hübnerite (manganese tungstate), (001) surface plane, d_slab = 5.0 Å
functional: DFT-PBE
magnetization M: 0.83 Bohr magnetons per atom

Ca2ZrRuO6 (space group I4/m, tetragonal)
functional: DFT-PBE
magnetization M: 0.20 Bohr magnetons per atom

CoNiSi (space group F-43m), (110) surface, 5.7 Å film
functional: DFT-PBE
magnetization M: 0.52 Bohr magnetons per atom

Hf2VSe6 (space group C2/m, monoclinic), two-dimensional structure, 2 layers thick
functional: PBE+D3(BJ)
magnetization M: 0.13 Bohr magnetons per atom

Cu3Au-type Pt3Ni
functional: DFT (LDA)
remark: not the ground state
magnetization M: 0.32 Bohr magnetons per atom

chromium monoboride (CrB) (space group Cmcm, orthorhombic), (001) surface plane, d_slab = 21.7 Å
functional: DFT-PBEsol
magnetization M: 0.08 Bohr magnetons per atom

CrMn3Te4 (space group P-3m1, trigonal), (10-10) surface plane, d_slab = 10.7 Å
functional: DFT-PBE
remark: not the ground state
magnetization M: 1.91 Bohr magnetons per atom

CoNi3Pd4 (space group R-3m, rhombohedral)
functional: DFT-PBEsol
magnetization M: 0.69 Bohr magnetons per atom

MnFeNi2 (space group P4/mmm), (110) surface, 3.7 Å film
functional: DFT-PBEsol
magnetization M: 2.10 Bohr magnetons per atom

wolframite-type nickel tungstate, (001) surface plane, d_slab = 4.9 Å
functional: DFT (LDA)
remark: doubtful
magnetization M: 0.33 Bohr magnetons per atom

CdMnS2 (space group R3m, rhombohedral), (11-20) surface plane, d_slab = 8.2 Å
functional: DFT-PBEsol
remark: not the ground state
magnetization M: 1.25 Bohr magnetons per atom

MnBi2Se2Te2 (space group R3m)
functional: DFT (LDA)
magnetization M: 0.71 Bohr magnetons per atom

L10 CoPt (space group P4/mmm, tetragonal), (110) surface plane, d_slab = 3.8 Å
functional: DFT-PBE
magnetization M: 1.28 Bohr magnetons per atom

VNbAs2Br2, two-dimensional structure
functional: DFT-PBEsol
magnetization M: 0.17 Bohr magnetons per atom

L12 MnPt3 (space group Pm-3m, cubic)
functional: revPBE
magnetization M: 1.06 Bohr magnetons per atom
experiment: saturation moment per atom = 1.01 μB

HfWFe2 (space group P4/mmm, tetragonal)
functional: DFT-PBEsol
magnetization M: 0.47 Bohr magnetons per atom

Fe6AlInC2 (space group Fm-3m)
functional: DFT-r2SCAN
magnetization M: 1.23 Bohr magnetons per atom

Fe5Co2Pt2Ni (space group P2/m, monoclinic)
functional: DFT-r2SCAN
magnetization M: 1.97 Bohr magnetons per atom

lithium cuprate (Li2CuO2) (space group Immm, orthorhombic)
functional: DFT-r2SCAN
magnetization M: 0.20 Bohr magnetons per atom
experiment: saturation moment per atom = 0.198 μB (single crystal, in a saturating field, 1.45 K, pulsed-field magnetization to 60 T)

Fe5Co4Ni (space group P4/mmm, tetragonal), (110) surface plane, d_slab = 5.9 Å
functional: WC
magnetization M: 2.19 Bohr magnetons per atom

W3Mn (space group R-3m, rhombohedral)
functional: DFT-PBE
magnetization M: 0.35 Bohr magnetons per atom

CaMnSi (space group P4/nmm, tetragonal), (100) surface plane, d_slab = 9.7 Å
functional: DFT (LDA)
magnetization M: 0.60 Bohr magnetons per atom

silver (Ag), (0001)-oriented slab, thickness ≈ 14 Å, Rh substituted for the outermost Ag
functional: DFT-PBE
remark: doubtful
magnetization M: 0.22 Bohr magnetons per atom

VNbO4 (space group Imm2), (100) surface, 7.9 Å film
functional: DFT-PBE
magnetization M: 0.33 Bohr magnetons per atom

C38-type manganese aluminum germanide
functional: DFT-PBE
magnetization M: 0.61 Bohr magnetons per atom
experiment: saturation moment per atom = 0.567 μB (Cu2Sb type, spontaneous moment)

half-Heusler MnNiAs, (110) surface plane, d_slab = 8.0 Å
functional: DFT (LDA)
magnetization M: 1.32 Bohr magnetons per atom

HfTiVN3 (space group Imm2), (010) surface, 6.5 Å film
functional: DFT-PBE
remark: doubtful
magnetization M: 0.00 Bohr magnetons per atom

bcc iron
functional: DFT-r2SCAN
magnetization M: 2.54 Bohr magnetons per atom
experiment: saturation moment per atom = 2.221 μB (extrapolated to 0 K)

β-cobalt
functional: revTPSS
magnetization M: 1.68 Bohr magnetons per atom
experiment: saturation moment per atom = 1.7 μB (fcc, bulk phase value)

TiVO4 (space group I-4m2, tetragonal)
functional: DFT (LDA)
magnetization M: 0.16 Bohr magnetons per atom

PtFeCo5Ni (space group Immm, orthorhombic)
functional: revPBE
magnetization M: 1.49 Bohr magnetons per atom

Cr3S4-type triiron tetraselenide
functional: DFT-PBE
magnetization M: 0.65 Bohr magnetons per atom
experiment: saturation moment per atom = 0.1671 μB (powder, experimental value quoted from Tewari 2020)